r2SCAN predicts that ordered Ga₀.₅Al₀.₅P₀.₅Sb₀.₅ (space group R3m, No. 160) has an atomic volume of 24.7 Å^3/atom.

PBEsol gives WC-type MoC an atomic volume of 10.1 Å^3/atom.

PET-OMat-S (machine-learned potential) predicts that WCrO₆ (space group Imma, No. 74) (remark: doubtful: it relaxed to a cell whose proportions differ from the given one's by over 8%) has an atomic volume of 16.0 Å^3/atom.

PBE gives MgEu (space group Pm-3m) an atomic volume of 32.0 Å^3/atom.

MACE-MPA-0 (machine-learned potential) gives IrNi₂CuPtAl₅ (space group Cm, No. 8) an atomic volume of 14.4 Å^3/atom.

LDA gives zinc-blende SnC (space group F-43m) an atomic volume of 15.6 Å^3/atom.

PET-OMAD-S (machine-learned potential) predicts that fcc ScH₂ has an atomic volume of 8.8 Å^3/atom. Measurements on it find a volume of 9.12 Å³/atom (diffraction).

MACE-MPA-0 (machine-learned potential) gives PdSe (space group P6₃/mmc, No. 194) an atomic volume of 19.1 Å^3/atom. In experiments on PdSe (P42/mbc), the volume is 19.50 Å³/atom (153 K, diffraction).

optB88-vdW predicts that PtGe₂ (space group Pnnm, No. 58) has an atomic volume of 19.0 Å^3/atom. Experiment gives it a volume of 17.39 Å³/atom (diffraction).

LDA gives ordered In₀.₅Al₀.₅P₀.₅Sb₀.₅ (space group R3m, No. 160) an atomic volume of 26.5 Å^3/atom.

MACE-MPA-0 (machine-learned potential) predicts that AuCuIn₂ (space group P3̄m1, No. 164) has an atomic volume of 21.4 Å^3/atom.

MACE-MPA-0+D3(BJ) (machine-learned potential) predicts that ordered In₀.₇₅Ga₀.₂₅As₀.₅P₀.₅ (space group Amm2, No. 38) has an atomic volume of 25.8 Å^3/atom.

SevenNet-0 (machine-learned potential) gives In₂AlP₂As (space group P3m1, No. 156) an atomic volume of 25.4 Å^3/atom.

CHGNet 0.3.0 (machine-learned potential) gives InP an atomic volume of 26.4 Å^3/atom. Experimentally, it has a volume of 25.03 Å³/atom (diffraction).

PET-OMat-S (machine-learned potential) gives Cs₂InBiBrCl₅ (space group I4mm, No. 107) an atomic volume of 39.4 Å^3/atom.

PBEsol predicts that CdSeO₃ (space group Pnma, No. 62) has an atomic volume of 13.5 Å^3/atom. When it is measured, the volume is 13.43 Å³/atom (298 K, diffraction).

PBEsol gives FeCo₂Ni (space group I4̄m2, No. 119) an atomic volume of 10.6 Å^3/atom.

PET-MAD-S 1.6 (machine-learned potential) gives rhombohedral GeTe an atomic volume of 27.8 Å^3/atom. When GeTe (Fm-3m) is measured, the volume is 26.81 Å³/atom (diffraction).

LDA predicts that ordered Sn₁.₅Ge₀.₅SiN₄ (space group Pm, No. 6) has an atomic volume of 13.1 Å^3/atom.

PBEsol predicts that rocksalt InN has an atomic volume of 12.6 Å^3/atom. In the lab, InN (P63mc) shows a volume of 15.39 Å³/atom (diffraction).

PET-MAD-S 1.6 (machine-learned potential) predicts that SnSiO4 (space group Cmmm) has an atomic volume of 9.9 Å^3/atom.

PBE predicts that behierite (BTaO₄) has an atomic volume of 9.1 Å^3/atom. When it is measured, the volume is 8.82 Å³/atom (diffraction).

PBEsol gives LaFe₂Ge₂ (space group I4/mmm, No. 139) an atomic volume of 16.7 Å^3/atom.

r²SCAN+D3(BJ) predicts that portlandite (CaH₂O₂) has an atomic volume of 10.5 Å^3/atom. Experimentally, CaH2O2 (P-3m1) has a volume of 11.04 Å³/atom (diffraction).

PBE predicts that TiGeSi (space group F222, No. 22) has an atomic volume of 15.1 Å^3/atom.

PET-MAD-S 1.6+D3(BJ) (machine-learned potential) gives GeSi2N4 (space group P21/m) an atomic volume of 10.9 Å^3/atom.

PBE gives RuCoNi₂PtAl₅ (space group Amm2, No. 38) an atomic volume of 12.9 Å^3/atom.

PBEsol gives zincblende AlP an atomic volume of 20.4 Å^3/atom.

PBEsol predicts that Mg₃STe₂ (space group P3̄m1, No. 164) has an atomic volume of 22.8 Å^3/atom.

PET-OMAD-S+D3(BJ) (machine-learned potential) gives GaInO₃ (space group R3c, No. 161) an atomic volume of 10.9 Å^3/atom. As measured, GaInO3 (P63/mmc) has a volume of 11.42 Å³/atom (diffraction).

WC predicts that BaSrCoMnO₅ (space group Pmmm, No. 47) has an atomic volume of 12.7 Å^3/atom.

PBEsol gives Fe3Co (space group Cmmm) an atomic volume of 11.0 Å^3/atom.